Crystal & Space group & Theory & Remark & Result & experiment \\
\hline
LuNbO$_{4}$ & P2/c & r²SCAN & - & volume 11.8 Å³/atom & - \\
wurtzite-derived Mg$_{2}$SbN$_{3}$ & - & r2SCAN+rVV10 & - & magnetic moment 0.00 μB/atom & - \\
PtIn$_{2}$Te$_{4}$ & I4/m & r²SCAN & - & bulk modulus 22 GPa & - \\
Li$_{6}$TeO$_{6}$ & R$\bar{3}$ & GGA-PBE & - & formation energy -1.80 eV/atom & - \\
Cs2MoCl6 & I4/mmm & r2SCAN+rVV10 & - & largest atomic moment 1.34 μB; magnetisation 0.00 T & - \\
BaPtGe$_{3}$ & I4mm & r²SCAN & - & formation energy -0.68 eV/atom & - \\
TlHgF$_{3}$ & Pm$\bar{3}$m & HSE & - & formation energy -1.60 eV/atom & - \\
CsNa$_{2}$Pb$_{2}$F$_{7}$ & I4/mmm & r²SCAN & - & formation energy -2.69 eV/atom & - \\
BaCaTi2O6 & R3m & r²SCAN & - & formation energy -3.38 eV/atom & - \\
Ra$_{2}$NdBiO$_{6}$ & C2/m & r²SCAN & 4f levels left out & calculated band gap 2.61 eV & - \\
TiTaTe$_{4}$ & P2/m & r2SCAN+rVV10 & - & density 7.46 g/cm³; energy above competing phases 16 meV/atom; cohesive energy 4.49 eV/atom; states at Fermi level 0.54 per eV per atom & - \\
W$_{3}$O$_{4}$F$_{10}$ & P1 & r2SCAN+D4 & - & formation energy -2.69 eV/atom & - \\
Ba$_{2}$LaPuO$_{6}$ & P2$_{1}$/c & r²SCAN & - & formation energy -3.30 eV/atom & - \\
KFe$_{2}$F$_{6}$ & P$\bar{3}$1c & r2SCAN+U & - & density 3.10 g/cm³; energy above competing phases 28 meV/atom & - \\
Cs$_{2}$CaCoO$_{4}$ & I$\bar{4}$ & r2SCAN+U & - & density 4.35 g/cm³; energy above competing phases 86 meV/atom & - \\
LiInO2 & I-42d & GGA-PBE & - & calculated least direct gap 1.63 eV & - \\
AgLu2OF5 & Pm & a learned potential, which relaxed it where DFT didn't & - & volume, as a learned potential alone relaxes it 11.84 Å³ per atom; formation energy, as a learned potential alone relaxes it -3.610 eV per atom; energy above rivals, as a learned potential alone relaxes it 60 meV per atom & - \\
RbCuMnF6 & P-1 & r2SCAN+U & - & calculated band gap 1.18 eV & - \\
RbMnFeCl6 & F-43m & r2SCAN+U+rVV10 & - & formation energy -1.47 eV/atom & - \\
monoclinic NaSbS$_{2}$ & - & r2SCAN+rVV10 & - & volume 23.6 Å³/atom & NaSbS2 (P-1): volume = 23.95 Å³/atom (diffraction) \\
BaSrZr$_{2}$O$_{6}$ & I$\bar{4}$2m & r²SCAN & - & density 5.81 g/cm³; energy above competing phases 14 meV/atom; cohesive energy 6.81 eV/atom & - \\
MgCoH$_{3}$ & Pnma & r²SCAN & - & magnetic moment 0.00 μB/atom & - \\
Li11Co2N7 & P1 & r²SCAN & - & formation energy -0.35 eV/atom & - \\
BaCrO$_{2}$ & P4/mmm & r²SCAN & - & magnetic moment 0.00 μB/atom & - \\